SiBi3O7 [C2221, #20] by PBEsol => volume per atom 13.1 Å³ per atom
In3AsSb2 [Cmc21, #36] by r²SCAN => lattice constant a 5.892 Å, b-axis length 6.142 Å, lattice parameter c 18.02 Å, ρ 6.750 g/cm^3, mean nearest-neighbor separation 2.833 Å, closest atom–atom distance 2.684 Å
Mg2Ga(10-10) [R32, #155], film thickness 7.7 Å by HSE12 (remark: doubtful: it includes the strain energy of another functional's geometry) => surface energy per unit area 0.68 J m⁻²
TaFePt14 [P4/mmm, #123], neutral point defect C_i, 32-atom cell, μi = μi(pure element) by vdW-DF2 (remark: doubtful: it includes the strain energy of another functional's geometry) => formation energy 3.63 eV
BaVS3 [Cmc21] by AM05 => N(E) within ~0.2 eV of EF 0.607 states/eV per atom, near-EF spin polarization 76.85 %, largest on-site spin moment 0.492 μB
zircon-type LuVO4 [I41/amd] by LDA => theoretical widest band gap in the vicinity of the Fermi level 2.920 eV, theoretical occupied-unoccupied gap 2.920 eV; vs expt.: band gap 3.87 eV (luminescence excitation spectra)
CaLa2Ag6 [P6/mmm, #191] by r²SCAN+SOC (remark: doubtful: it includes the strain energy of another functional's geometry) => formation energy from the elements -0.27 eV per atom
BaCuSbTe3 [P21/m] by PBEsol (remark: doubtful) => hole effective mass (harmonic mean over directions) 0.857 m_e
TiV6Mo5(010) [Cmmm, #65], film thickness 6.5 Å by PET-OMat-S (machine-learned potential) => surface energy per unit area 2.61 J m⁻²
Ba2BiTaO6 [R-3], Ni substituting for Ta, 1 in 4 by PBEsol => substitutional energy 8.56 eV
Rh2PdSb [I4/mmm] by r²SCAN => lattice constant a 4.156 Å, lattice parameter c 7.146 Å
Al3B2P3As2 [R3m, #160], neutral point defect Al_B (next to 1 P), 70-atom cell, μi = μi(pure element) by MACE-MPA-0 (machine-learned potential) => formation energy -1.22 eV
TiPdNi4 [F-43m, #216], point defect Au_Pd, 1 out of 4 by AM05 => N(E) within ~0.4 eV of EF 1.067 states/eV per atom
ZrTiV2N4 [R-3m, #166], point defect B_N (next to 3 Ti and 3 Zr), B doping level: 12.5% by HSE06 => N(E) within ~0.4 eV of EF 0.329 states/eV per atom
Nb2IrAl3(10-10) [P63/mmc, #194], film thickness 4.5 Å by PBEsol => surface energy per unit area 2.13 J m⁻²
K2PbZrSe4 [P2/m], Rb atom occupying a K lattice site (site 1 of 2), 1 of 8 replaced by LDA (remark: doubtful: it includes the strain energy of another functional's geometry) => substitutional energy -0.05 eV
ordered MgSe0.5Te0.5 [R3m, #160], neutral point defect Se_i, calculated in a cell of 52 atoms by MS2 => theoretical widest band gap in the vicinity of the Fermi level 2.472 eV, theoretical occupied-unoccupied gap 2.472 eV
Y6GeP2Se3 [P-1, #2], neutral point defect v_P, 36-atom cell, μi = μi(pure element) by PBEsol (remark: doubtful: it relaxed to a cell whose proportions differ from the given one's by over 8%) => formation energy 3.93 eV
Pd7GaAs2(100) [I4/mmm, #139], film thickness 7.9 Å by PBEsol => N(E) within ~0.2 eV of EF 0.413 states/eV per atom
Ti6Ir7Al16 [Fm-3m, #225] by LDA (remark: doubtful: it includes the strain energy of another functional's geometry) => formation energy from the elements -0.75 eV per atom
Sc6AgTe2 [P-62m], (10-10) surface, 20.2 Å film by r²SCAN+rVV10 => N(E) within ~0.2 eV of EF 1.104 states/eV per atom
Hg3STe2(100) [Cmc21, #36], film thickness 6.7 Å by r²SCAN+SOC (remark: doubtful: it includes the strain energy of another functional's geometry) => surface energy per unit area 0.15 J m⁻²
Zr4O [Pm-3m, #221], point defect S_O, 1 out of 7 by r²SCAN => lattice constant a 4.595 Å, average bond length at the dopant site (6 nearest neighbors) 2.470 Å, volume change per atom 3.046 %
Ba3Zn2NiO6 [C2, #5] by HISS => volume per atom 16.6 Å³ per atom
Zr6VGa2, (10-10)-oriented film, about 13 Å thick, orientation given in the ordered crystal's axes, with tin in place of the outermost gallium by r²SCAN => work function 3.82 eV
AgRh5Co6Al4 [Cm, #8] by PBEsol (remark: doubtful: the cell and its end members may not have kept one structure) => ΔH_mix relative to Rh3Co3Al2 (Pm) and Ag3Co3Al2 (Pm) 18.36 meV/atom
CaFeIrP2 [I-4m2, #119], point defect Sb_P, 1 out of 10 by optPBE-vdW => N(E) within ~0.4 eV of EF 0.455 states/eV per atom
Fe3Ir8, (100)-oriented film, slab thickness ca. 8 Å, Miller indices {510} in the underlying cubic lattice, Rh substitution at the outermost Ir positions by HSE06 => N(E) within ~0.2 eV of EF 0.511 states/eV per atom, near-EF spin polarization 0.11 %, largest on-site spin moment 3.634 μB
CoPt2Al4 [P2/m, #10] by GAM => theoretical energy gap 0.00 eV
gamma-titanium monoaluminide [P4/mmm, #123], point defect Co_Al, 1 out of 16 by LDA (remark: doubtful: it includes the strain energy of another functional's geometry) => substitutional energy 0.55 eV
AgHg2InSe3S [Cm, #8] by mBEEF => formation energy from the elements -0.34 eV per atom
Cu2HgSiS2Te2 [Fmm2] by AM05 => volume per atom 23.4 Å³ per atom